Calculated properties

## MoTe$_2$, atomically thin sheet, two layers, turned 180°, Te over Te
rev-vdW-DF2 results
lattice constant a: 3.539 Å
mean distance to the nearest neighbour: 2.731 Å
height between the outermost atoms: 11.42 Å
spacing of the two layers' centres: 7.798 Å

## wolframite-type TaScO$_4$ (P2/c, No. 13)
LDA results
lattice constant a: 4.755 Å
lattice constant b: 5.603 Å
lattice constant c: 5.039 Å
density: 7.173 g/cm³
mean distance to the nearest neighbour: 1.933 Å
β of the conventional cell: 91.35 °

## AlInO$_3$, atomically thin sheet, two layers, turned 180°, O over a deeper O
PBE+D3(BJ) results
lattice constant a: 3.124 Å
mean distance to the nearest neighbour: 1.982 Å
height between the outermost atoms: 12.19 Å
spacing of the two layers' centres: 7.367 Å

## hexagonal ScYO$_3$ (P6$_3$/mmc, No. 194)
GGA-PBE results
lattice constant a: 3.579 Å
lattice constant c: 12.38 Å
density: 4.399 g/cm³
mean distance to the nearest neighbour: 2.116 Å
mean distance from Y to its 6 nearest neighbours: 2.305 Å
expt.: ScYO3 (perovskite, Pnma): density 4.931 g/cm³ (from unit-cell volume)

## ferroelectric NbLiO$_3$
GGA-PBE results
lattice constant a: 5.186 Å
lattice constant c: 14.00 Å
density: 4.517 g/cm³
mean distance to the nearest neighbour: 1.924 Å
mean distance from Li to its 6 nearest neighbours: 2.173 Å
expt.: a = 5.149, c = 13.862 Å (ferroelectric rhombohedral, hexagonal setting, X-ray powder diffraction), density 4.64 g/cm³ (trigonal 3m, single crystal)

## Janus SnSSe (P3m1, No. 156)
PBE+D3(BJ) results
lattice constant a: 3.754 Å
lattice constant c: 5.910 Å
density: 5.288 g/cm³
mean distance to the nearest neighbour: 2.643 Å
mean distance from Se to its 3 nearest neighbours: 2.699 Å

## TiSe (Pnma)
GGA-PBEsol results
lattice constant a: 6.395 Å
lattice constant b: 3.407 Å
lattice constant c: 6.169 Å
density: 6.269 g/cm³
mean distance to the nearest neighbour: 2.511 Å
mean distance from Se to its 6 nearest neighbours: 2.600 Å
expt.: a = 6.462, b = 3.494, c = 6.222 Å (X-ray diffraction, on the paper's own axes)

## trigonal LuLaO$_3$ (P3m1, No. 156)
GGA-PBE results
lattice constant a: 3.764 Å
lattice constant c: 5.996 Å
density: 8.168 g/cm³
mean distance to the nearest neighbour: 2.279 Å
mean distance from La to its 7 nearest neighbours: 2.488 Å

## ZrSeTe, atomically thin sheet, two layers, turned 180°, Te over a hollow
PBE+D3(BJ) results
lattice constant a: 3.749 Å
mean distance to the nearest neighbour: 2.761 Å
height between the outermost atoms: 10.03 Å
spacing of the two layers' centres: 6.482 Å

## TiSe$_2$, atomically thin sheet
PBE+D3(BJ) results
lattice constant a: 3.447 Å
mean distance to the nearest neighbour: 2.569 Å
height between the outermost atoms: 3.250 Å

## IrO$_2$, atomically thin sheet, two layers, turned 180°, O over a deeper O
r2SCAN+D3(BJ) results
lattice constant a: 3.127 Å
mean distance to the nearest neighbour: 2.018 Å
height between the outermost atoms: 6.012 Å
spacing of the two layers' centres: 4.205 Å

## cubic Pt$_2$Ni (Fm$\bar{3}$m, No. 225)
GGA-PBEsol results
lattice constant a: 5.675 Å
density: 16.31 g/cm³
mean distance to the nearest neighbour: 2.457 Å
mean distance from Pt to its 4 nearest neighbours: 2.457 Å

## Ga2SeS, sheet, two layers, parallel, S over Se
PBE+D3(BJ) results
lattice constant a: 3.689 Å
mean distance to the nearest neighbour: 2.419 Å
height between the outermost atoms: 13.24 Å
spacing of the two layers' centres: 8.486 Å

## calcite-type GaBO$_3$
GGA-PBEsol results
lattice constant a: 4.590 Å
lattice constant c: 14.17 Å
density: 4.952 g/cm³
mean distance to the nearest neighbour: 1.505 Å
mean distance from Ga to its 6 nearest neighbours: 1.996 Å
expt.: a = 4.566, c = 14.176 Å (single crystal, 100 K, single-crystal X-ray diffraction)

## cubic ZrN
GGA-PBE results
lattice constant a: 4.595 Å
density: 7.206 g/cm³
mean distance to the nearest neighbour: 2.297 Å
mean distance from Zr to its 6 nearest neighbours: 2.297 Å
expt.: a = 4.585 Å (NaCl type, single crystal, neutron diffraction), density 7.3 g/cm³ (B1, X-ray)

## trigonal AlInNSb (P3m1, No. 156)
GGA-PBE results
lattice constant a: 3.941 Å
lattice constant c: 6.617 Å
density: 5.178 g/cm³
mean distance to the nearest neighbour: 2.177 Å
mean distance from N to its nearest neighbour: 1.872 Å